Computed values

1. orthorhombic CdSnO$_{3}$, substitutional tantalum impurity at the tin site (Ta$_{\mathrm{Sn}}$), 12.5% Ta-doped: r²SCAN lattice parameter a 5.616 Å, cell length b 7.924 Å, cell parameter along the c axis 5.493 Å, average nearest-neighbor distance at the 6-coordinate dopant site 2.002 Å, change in cell volume per atom 0.849 %
2. Nb$_{3}$Te (#223), substitutional nitrogen impurity at the tellurium site (N$_{\mathrm{Te}}$), 1 of 8 replaced: HSE12s average DOS within approximately ±0.4 eV of the Fermi level 0.409 states/eV per atom
3. Lu$_{5}$Tl$_{3}$ (#193): BEEF-vdW average DOS within approximately ±0.4 eV of the Fermi level 0.998 states/eV per atom
4. ordered BeCl$_{1.5}$I$_{0.5}$ (#8), substitutional copper impurity at the beryllium site (Cu$_{\mathrm{Be}}$), 1 of 12 replaced: PBEsol+D3(BJ) M$_{tot}$ per cell 1 μ_B, largest atomic spin magnetic moment 0.432 μ_B
5. Zn2BiVO6 (P-1), P substituting for O (site 1 of 6), 1 in 24: LDA M$_{tot}$ per cell 1 μ_B, largest atomic spin magnetic moment 0.712 μ_B
6. CuSbS(010) slab (#62), 7.9 Å thick: SOGGA (remark: doubtful: it includes the strain energy of another functional's geometry) γ$_{surf}$ 0.5 J/m2
7. Hf5S8Se2 (P3m1): PBEsol computed largest spacing between adjacent energy levels near the Fermi level 0.544 eV, computed energy gap between occupied and unoccupied states 0.544 eV; vs lab value: HfS1.6Se0.4 (alloy, P-3m1): band gap 1.73 eV (300 K, optical absorption edge)
8. Zr$_{3}$NbC$_{4}$ (#65), substitutional manganese impurity at the zirconium site (Mn$_{\mathrm{Zr}}$) (site 1 of 2), 1 of 12 replaced: PBEsol energy of substitution 4.2 eV
9. HfRhAs(010) slab (#62), 7.8 Å thick: MGGAC average DOS within approximately ±0.2 eV of the Fermi level 0.480 states/eV per atom
10. NiBaO₃ (P6₃mc, hexagonal), Cu_{Ni} defect, 1 out of 6: PBEsol lattice parameter a 5.591 Å, cell parameter along the c axis 4.806 Å, average nearest-neighbor distance at the 6-coordinate dopant site 1.928 Å, change in cell volume per atom 0.433 %
11. LaIrPtGa$_{2}$ (#67), substitutional copper impurity at the platinum site (Cu$_{\mathrm{Pt}}$), 1 of 6 replaced: r²SCAN energy of substitution 1.7 eV
12. TiAl (#51), substitutional molybdenum impurity at the titanium site (Mo$_{\mathrm{Ti}}$) (next to 6 Al and 6 Ti), 1 of 16 replaced: PBEsol average DOS within approximately ±0.4 eV of the Fermi level 0.933 states/eV per atom
13. Nb2VMo (Fm-3m): PBEsol average DOS within approximately ±0.4 eV of the Fermi level 1.219 states/eV per atom
14. W3MoSSe7 (Pm), neutral Se vacancy (site 6 of 7), 24-atom cell: rVV10 computed energy gap between occupied and unoccupied states 0.124 eV
15. B11 TiAg (P4/nmm), Sn substituting for Ag, 1 in 16: r²SCAN energy of substitution -0.1 eV
16. BaSrIn (F-43m), (110) surface, 11.5 Å film: r2SCAN+SOC average DOS within approximately ±0.2 eV of the Fermi level 1.487 states/eV per atom
17. CaMgAuIn(110) slab (#12), 12.4 Å thick: PBEsol γ$_{surf}$ 1.0 J/m2
18. NiAl (#141), substitutional gallium impurity at the aluminum site (Ga$_{\mathrm{Al}}$), 1 of 18 replaced: PET-OMat-S (machine-learned potential) energy of substitution 0.5 eV
19. Rh$_{3}$GeBi$_{2}$ (#36): PBEsol average DOS within approximately ±0.4 eV of the Fermi level 0.530 states/eV per atom
20. TlTaF6 (Fm-3m), (001) surface, 9.4 Å film: r²SCAN E$_{vac}$ − E$_{CBM}$ 2.7 eV
21. MnCr2O8 (P-3), sheet, 1 layer: rVV10 largest atomic spin magnetic moment 2.357 μ_B
22. ordered Ba$_{0.5}$Ca$_{0.5}$TaO$_{3}$ (#123), neutral fluorine interstitial (F$_{\mathrm{i}}$), cell size N$_{atoms}$ = 30: r2SCAN+rVV10 average DOS within approximately ±0.4 eV of the Fermi level 0.224 states/eV per atom
23. Ca$_{2}$ScOsO$_{6}$ (#14), substitutional yttrium impurity at the scandium site (Y$_{\mathrm{Sc}}$), 1 of 4 replaced: HSE06 (remark: not the ground state) lattice parameter a 5.476 Å, cell length b 5.646 Å, cell parameter along the c axis 9.544 Å, average nearest-neighbor distance at the 6-coordinate dopant site 2.191 Å, change in cell volume per atom 1.928 %
24. TaW5Mo6 (Immm), neutral W vacancy (site 1 of 3), 24-atom cell: r²SCAN mean outward NN displacement Δr around the defect -0.013 Å, maximum displacement of a host atom from its unrelaxed position 0.020 Å